Computed values

formula; system; theory; result; expt.
rutile O2Sn; -; HSE06@PBE; calculated lowest direct bandgap 2.752 eV; band gap = 3.5 eV (rutile)
famatinite Cu3S4Sb; at 8 GPa; DFT (PBEsol); "cell length a 5.198 Å; cell length c 10.35 Å; ρ 5.234 g cm⁻³; mean nearest-neighbour distance 2.225 Å; shortest center-to-vertex distance in the S coordination polyhedron 2.199 Å; longest S–X distance (X = first-shell neighbor) 2.404 Å"; "Cu3S4Sb (I-42m) at ambient pressure: a = 5.394, c = 10.724 Å (polycrystal, XRD); Cu3S4Sb (famatinite, I-42m) at ambient pressure: density = 4.635 g/cm³ (300 K)"